DFT results

HSE06 gives BaAu2Si (space group Pmmn) a DOS within ~0.2 eV of EF of 0.385 states/eV per atom.
HSE06 gives rhombohedral AlSrB2O6 (space group R-3) an average volume per atom of 11.0 Å³/atom.
r2SCAN predicts that orthorhombic ordered RbAuSe0.75S0.25 (space group Imm2) has a hole conductivity effective mass (directional harmonic mean) of 0.860 m_e, a maximum zone-centre phonon frequency ω_max of the modelled cell of 321.0 cm-1 and an excess enthalpy over a mechanical mixture of Cmcm RbAuS and Cmcm RbAuSe of 1.248 meV per atom.
r2SCAN predicts that MgCd2ZnSe4 (space group R3m) has a hole conductivity effective mass (directional harmonic mean) of 0.355 m_e.
PET-OMAD-S (machine-learned potential) predicts that monoclinic NbYO4 (space group P2/c) has an average volume per atom of 12.0 Å³/atom. Experimentally, NbYO4 (C2/c) has a volume of 12.22 Å³/atom (diffraction).
PET-OMat-S (machine-learned potential) predicts that tetragonal ordered In0.25Ga0.25Al0.5N (space group I-42m) (+1.2% biaxial strain in the (001) plane) has an average volume per atom of 12.2 Å³/atom.
r2SCAN+D3(BJ)-ATM gives triclinic RuLaBa2O6 (space group P-1) (at 4 GPa) (remark: not the ground state) a highest spin moment of any atom of 1.798 μ_B. In the lab, RuLaBa2O6 (P-1) at ambient pressure shows an ordered moment of 1.96 μB (powder, for Ru, neutron diffraction).
r2SCAN predicts that Ti2WZn (space group Fm-3m) has an electron-phonon resistivity at 300 K of 33.3 micro-ohm cm.
PBEsol gives tetragonal CdZn2BeTe4 (space group P-42m) a wavenumber of the lowest-lying optical phonon at the Brillouin zone centre (negative if imaginary) of 45.41 cm-1.
r2SCAN gives cubic ZnIrHfMg (space group F-43m) a DOS within ~0.2 eV of EF of 0.512 states/eV per atom, an average band velocity magnitude at EF of 5.217 10⁵ m/s, an orientationally averaged unscreened plasma frequency of 4.829 eV and a directionally averaged resistivity–mean free path product of 11.44 10⁻¹⁶ Ω m².
TM gives Cs2NaAlBr6 (space group Fm-3m) an average volume per atom of 31.2 Å³/atom.
MS-PBEl predicts that tetragonal SnAlPt5 (space group P4/mmm) has a formation energy of -0.60 eV per atom.